First-principles data

We ran PBE on LaOH (Fddd) (at 12 GPa) and found that its unit cell dimension a is 7.392 Å, its lattice parameter b is 8.987 Å, its unit-cell parameter c is 11.29 Å, its calculated density is 5.525 g/cc, its ⟨dNN⟩ is 2.294 Å and its minimum first-shell coordination distance d_min of H is 2.277 Å.
We ran HSEsol on berthierite (FeSb2S4) (Pnma) (at 8 GPa) (remark: doubtful: the k-points may have missed a band edge, or a crossing of bands) and found that its theoretical E_gap is 1.3 eV.
Experiment gives InI (Cmcm) at ambient pressure a volume of 37.20 Å³/atom (diffraction). We ran r2SCAN on indium monoiodide (Cmcm) (at 1.5 GPa) and found that its atomic volume is 35 Å³ per atom.
When PbSiPSb (R3m) is calculated with rev-vdW-DF2, the orientationally averaged effective hole mass (harmonic average) is 0.324 m₀.
When NiCu2Zn (P4/mmm) is measured, the volume is 12.01 Å³/atom (diffraction). When NiCu2Zn (P4/mmm) is calculated with PBEsol, the atomic volume is 11 Å³ per atom.
When Al2AsSb (R3m) (-0.5% biaxial strain in the (0001) plane) is calculated with PET-OMat-S+D3(BJ) (machine-learned potential), the strain-induced change in total energy is 0.502 meV/atom and the average of the two in-plane principal stresses (tension taken as positive) is -0.629 GPa.
When Ta3VO8 (P2/m) (+2% biaxial strain in the (001) plane) is calculated with PBE, the magnetization M is 0.2 Bohr magnetons per atom.
We ran PBEsol on K2ZnHgBr6 (P4/mmm) (at 4.5 GPa) and found that its atomic volume is 28 Å³ per atom.
In the lab, unstrained Cs2Sn2Br3I3 (alloy, Pm-3m) shows a band gap of 1.56 eV (diffuse reflectance). We ran PBEsol on Cs2Sn2Br3I3 (Cmmm) (-1% uniaxial strain along [100]) (remark: doubtful: the gap is so narrow that the bands may be crossed or inverted) and found that its theoretical E_gap is 0.0 eV.
When Sr2TiSnO6 (P4/mmm) is calculated with rigid-ion Morse (force field), the atomic volume is 13 Å³ per atom.
In the lab, unstrained Ag2O (Pn-3m) shows a volume of 17.50 Å³/atom (diffraction). We ran PBEsol on hexagonal disilver oxide (P-3m1) (+4.5% biaxial strain in the (0001) plane) and found that its atomic volume is 14 Å³ per atom.
We ran PBE+D3(BJ) on VSnSe4 (P-3m1) (-2.4% biaxial strain in the (0001) plane) and found that its perpendicular strain ε⊥ along the (0001) normal is 2.707 %.
When Ga4Se3S (P3m1) is calculated with optB86b-vdW, the orientationally averaged effective hole mass (harmonic average) is 0.242 m₀.
When Al2CS (R3m) is calculated with PBE, the static dielectric constant ε0 is 11.
We ran MACE-MPA-0 (machine-learned potential) on Pb2NbSnO6 (P4mm) (remark: doubtful: it relaxed to a cell whose proportions differ from the given one's by over 8%; without LO-TO splitting) and found that its maximum zone-center phonon frequency (no LO-TO splitting) is 840 cm^-1.
When As2S2Te (I41md) is calculated with PBEsol, the formation enthalpy is 0.2 eV per atom.
We ran HSE06 on T2-MgAl2C2 (P-3m1) (-1.6% biaxial strain in the (11-20) plane) and found that its theoretical E_gap is 2.4 eV.
As measured, Co2Si (Pnma) has a volume of 10.89 Å³/atom (diffraction). We ran PET-OMat-S (machine-learned potential) on dicobalt silicide (Fm-3m) and found that its atomic volume is 12 Å³ per atom.
We ran LDA on Sn2Pt2S7Se (P3m1) (remark: doubtful: it includes the strain energy of another functional's geometry) and found that its formation enthalpy is -0.5 eV per atom.
We ran r2SCAN on KNaH4N2 (Pm) (at 3 GPa) (remark: doubtful) and found that its orientationally averaged effective hole mass (harmonic average) is 1.238 m₀.
When YLuO3 (P3m1) is calculated with MACE-MPA-0 (machine-learned potential), the atomic volume is 13 Å³ per atom.
We ran r2SCAN on Fe4AsP (P21/m) (spins ferromagnetic) (remark: doubtful: it includes the strain energy of another functional's geometry) and found that its formation enthalpy is -0.1 eV per atom.
When unstrained YPdBi (F-43m) is measured, the band gap is 0.1 eV (4.6 K, scanning tunnelling spectroscopy). When half-Heusler YPdBi (F-43m) (+2% uniaxial strain along [110]) is calculated with HSE03, the theoretical E_gap is 0.0 eV.
When CdZnO2 (R3m) is calculated with HSE06, the theoretical smallest direct gap is 1.234 eV.
We ran HSE06@PBE on RbAgO (I4/mmm) (on the lattice of KAgO) and found that its theoretical smallest direct gap is 2.977 eV.
When NiAg3 (Pm-3m) is calculated with PBE, the atomic volume is 16 Å³ per atom.
We ran revTPSS on SrZrN2 (P4/nmm) (at 20 GPa) and found that its atomic volume is 15 Å³ per atom.
We ran PBE on AlSc2N3 (Immm) (-0.5% uniaxial strain along [001]) and found that its atomic volume is 11 Å³ per atom.
We ran revPBE+D3(BJ) on CuBiSe2 (R-3m) and found that its near-Fermi-level density of states (DOS, window half-width ≈ 0.2 eV) is 0.160 states/eV per atom and its ⟨vF⟩ is 5.060 10⁵ m/s.
We ran LDA on GaAlAs2 (Cm) (+1.6% uniaxial strain along [100]) and found that its orientationally averaged effective hole mass (harmonic average) is 0.133 m₀.
When a freestanding sheet of ScBiSb2S6 is calculated with PBEsol, the me* is 0.25 m₀.
When HfSnSSe3 (P3m1) (-1.5% biaxial strain in the (0001) plane) is calculated with HSE06@PBE, the theoretical smallest direct gap is 1.610 eV.